Calculated properties

tetragonal SnSi₂ [I4₁/amd] was studied in PET-OMat-S (machine-learned potential), where its elastic constant C44 equals 50.12 GPa, its Poisson's ratio (Hill average) equals 0.241, its Vickers hardness (empirical estimate) equals 5.942 GPa, its longitudinal speed of sound in a polycrystal equals 5.468 km/s, its transverse speed of sound in a polycrystal equals 3.193 km/s and its elastic Debye temperature equals 360.2 K.

tetragonal Co₂NiIrAl₄ [P4/mmm] (periodic 1/1 multilayer) was studied in PET-OMat-S (machine-learned potential), where its elastic constant C44 equals 125.8 GPa, its Poisson's ratio (Hill average) equals 0.320, its longitudinal speed of sound in a polycrystal equals 5.893 km/s, its transverse speed of sound in a polycrystal equals 3.029 km/s and its elastic Debye temperature equals 437.0 K.

Within PET-MAD-S 1.6+D3(BJ) (machine-learned potential), trigonal HfZrS₂Se₂ [P3m1] (periodic 2/2 multilayer) is found to have an elastic constant C44 of 8.12 GPa.

Cd3HgS2Te2 [P3m1] was studied in Stillinger-Weber (force field), where its elastic constant C44 equals 23.14 GPa, its highest zone-centre vibration of the computed cell equals 348.9 cm⁻¹, its Poisson's ratio (Hill average) equals 0.290, its longitudinal speed of sound in a polycrystal equals 3.612 km/s, its transverse speed of sound in a polycrystal equals 1.963 km/s and its elastic Debye temperature equals 212.1 K.

Within PET-MAD-S 1.6 (machine-learned potential), LiScSe2 [P-6m2] is found to have an elastic constant C44 of 21.31 GPa, a highest zone-centre vibration of the computed cell of 303.0 cm⁻¹ and a Poisson's ratio (Hill average) of 0.386.

Within MACE-MPA-0+D3(BJ) (machine-learned potential), tetragonal CuAgIn₂S₄ [P4̄m2] (periodic 1/1 multilayer) is found to have an elastic constant C44 of 22.70 GPa.

hexagonal WS₂ [P6₃/mmc] was studied in LDA, where its elastic constant C44 equals 21.07 GPa and its Poisson's ratio (Hill average) equals 0.194.

HfTiTa2Nb2C6 [P3m1] (1 + 1 superlattice) was studied in PET-OMat-S (machine-learned potential), where its elastic constant C44 equals 201.2 GPa.

Within MACE-MPA-0 (machine-learned potential), tetragonal Hf₂PdZn [P4/mmm] is found to have an elastic constant C44 of 63.22 GPa and a highest zone-centre vibration of the computed cell of 149.5 cm⁻¹.

trigonal HfTiCN [P3m1] was studied in PET-OMat-S (machine-learned potential), where its elastic constant C44 equals 92.54 GPa, its highest zone-centre vibration of the computed cell equals 708.2 cm⁻¹, its Poisson's ratio (Hill average) equals 0.273, its longitudinal speed of sound in a polycrystal equals 6.596 km/s, its transverse speed of sound in a polycrystal equals 3.687 km/s and its elastic Debye temperature equals 547.9 K. In the lab, HfTiCN (alloy, Fm-3m) shows a Poisson's ratio of 0.21 (sound velocity).

Within SevenNet-0 (machine-learned potential), tetragonal SnPbGeSi [P4̄m2] (periodic 2/2 multilayer) is found to have an elastic constant C44 of 14.28 GPa.

Pb3CdS4 [R-3m] was studied in PET-OMat-S (machine-learned potential), where its elastic constant C44 equals 25.98 GPa, its highest zone-centre vibration of the computed cell equals 235.8 cm⁻¹, its Poisson's ratio (Hill average) equals 0.341, its longitudinal speed of sound in a polycrystal equals 3.412 km/s, its transverse speed of sound in a polycrystal equals 1.678 km/s and its elastic Debye temperature equals 190.8 K.

Within PET-OMat-S+D3(BJ) (machine-learned potential), Hg2Zn2Se2TeS [P3m1] (1 + 1 superlattice) is found to have an elastic constant C44 of 15.15 GPa, a Poisson's ratio (Hill average) of 0.357, a longitudinal speed of sound in a polycrystal of 3.316 km/s, a transverse speed of sound in a polycrystal of 1.562 km/s and an elastic Debye temperature of 176.0 K.

Within PET-OMat-S+D3(BJ) (machine-learned potential), 3R-MoSSe is found to have an elastic constant C44 of 15.26 GPa and a Poisson's ratio (Hill average) of 0.250.

Within PET-OMat-S (machine-learned potential), trigonal GaInNAs [P3m1] is found to have an elastic constant C44 of 26.65 GPa and a highest zone-centre vibration of the computed cell of 499.1 cm⁻¹.

hexagonal BaAgBi [P6₃/mmc] was studied in PBE, where its elastic constant C44 equals 19.15 GPa, its Poisson's ratio (Hill average) equals 0.239, its longitudinal speed of sound in a polycrystal equals 2.922 km/s, its transverse speed of sound in a polycrystal equals 1.712 km/s and its elastic Debye temperature equals 173.9 K. In the lab, it shows a Debye temperature of 173 K (single crystal, calorimetric, low-temperature Cp/T fit with T^3 and T^5 terms).

Within MACE-MPA-0+D3(BJ) (machine-learned potential), hexagonal TiSiC₂ [P6₃mc] is found to have an elastic constant C44 of 44.97 GPa, a Poisson's ratio (Hill average) of 0.362, a longitudinal speed of sound in a polycrystal of 8.363 km/s, a transverse speed of sound in a polycrystal of 3.894 km/s and an elastic Debye temperature of 577.6 K.

Within SevenNet-l3i5 (machine-learned potential), Zn2AlInP2S2 [R3m] (1 + 1 superlattice) is found to have an elastic constant C44 of 23.53 GPa.

Within PET-OMat-S+D3(BJ) (machine-learned potential), WMoSe2S2 [P-6m2] (4 + 4 superlattice) is found to have an elastic constant C44 of 14.43 GPa and a Poisson's ratio (Hill average) of 0.240.

Within PET-MAD-S 1.6 (machine-learned potential), tetragonal WGe₂ [I4/mmm] is found to have an elastic constant C44 of 137.8 GPa, a Poisson's ratio (Hill average) of 0.182, a longitudinal speed of sound in a polycrystal of 5.415 km/s, a transverse speed of sound in a polycrystal of 3.375 km/s and an elastic Debye temperature of 448.7 K.

tetragonal Ru₂IrNi [I4/mmm] was studied in MACE-MPA-0 (machine-learned potential), where its elastic constant C44 equals 215.2 GPa and its highest zone-centre vibration of the computed cell equals 176.2 cm⁻¹.

Within PET-MAD-S 1.6 (machine-learned potential), tetragonal SrZnNF [P4/nmm] is found to have an elastic constant C44 of 15.36 GPa, a highest zone-centre vibration of the computed cell of 441.5 cm⁻¹, a Poisson's ratio (Hill average) of 0.345, a longitudinal speed of sound in a polycrystal of 4.799 km/s, a transverse speed of sound in a polycrystal of 2.335 km/s and an elastic Debye temperature of 322.2 K.

Within PET-OMat-S (machine-learned potential), rutile TiO2 [P42/mnm] is found to have an elastic constant C44 of 116.6 GPa, a Poisson's ratio (Hill average) of 0.275, a longitudinal speed of sound in a polycrystal of 9.307 km/s, a transverse speed of sound in a polycrystal of 5.185 km/s and an elastic Debye temperature of 780.0 K. In experiments on it, the C44 is 124.4 GPa (rutile, single crystal, 298 K, adiabatic), the Poisson's ratio is 0.28 (rutile), the longitudinal speed of sound is 9400 m/s (rutile, average value), the transverse speed of sound is 5.14 km/s (Voigt-Reuss-Hill average of measured elastic constants) and the Debye temperature is 726 K (rutile).

Within EAM (force field), tetragonal Fe₄PdPtNi₂ [P4/mmm] (periodic 1/1 multilayer) is found to have an elastic constant C44 of 82.78 GPa, a Poisson's ratio (Hill average) of 0.362, a longitudinal speed of sound in a polycrystal of 4.434 km/s, a transverse speed of sound in a polycrystal of 2.059 km/s and an elastic Debye temperature of 300.8 K.

Y2GaN3 [P-3m1] was studied in PET-OMAD-S (machine-learned potential), where its elastic constant C44 equals 60.39 GPa and its highest zone-centre vibration of the computed cell equals 586.4 cm⁻¹.

Within MACE-MPA-0 (machine-learned potential), BaSrCd4As4 [P-3m1] (1 + 1 superlattice) is found to have an elastic constant C44 of 22.69 GPa, a Poisson's ratio (Hill average) of 0.283, a longitudinal speed of sound in a polycrystal of 3.737 km/s, a transverse speed of sound in a polycrystal of 2.056 km/s and an elastic Debye temperature of 226.3 K.

Within MACE-MPA-0 (machine-learned potential), tetragonal AgCuNiIn [P4/mmm] (periodic 1/1 multilayer) is found to have an elastic constant C44 of 69.83 GPa, a Poisson's ratio (Hill average) of 0.376, a longitudinal speed of sound in a polycrystal of 3.927 km/s, a transverse speed of sound in a polycrystal of 1.748 km/s and an elastic Debye temperature of 236.5 K.

Within MACE-MPA-0 (machine-learned potential), trigonal RuCoNi [P3m1] is found to have an elastic constant C44 of 113.4 GPa and a highest zone-centre vibration of the computed cell of 239.8 cm⁻¹.

Within PBE+D3(BJ), trigonal Cd₄TeSSe₂ [P3m1] (periodic 1/1 multilayer) is found to have an elastic constant C44 of 8.06 GPa, a Poisson's ratio (Hill average) of 0.395, a longitudinal speed of sound in a polycrystal of 3.382 km/s, a transverse speed of sound in a polycrystal of 1.408 km/s and an elastic Debye temperature of 153.4 K.

CsSnBrCl2 [P4/mmm] was studied in PBEsol, where its elastic constant C44 equals 4.55 GPa and its highest zone-centre vibration of the computed cell equals 74.36 cm⁻¹.

trigonal YSc₂N₃ [P3̄m1] was studied in PET-OMAD-S (machine-learned potential), where its elastic constant C44 equals 148.3 GPa.

tetragonal BaSrTiSnO₆ [P4/mmm] (periodic 2/2 multilayer) was studied in SevenNet-l3i5 (machine-learned potential), where its elastic constant C44 equals 93.44 GPa.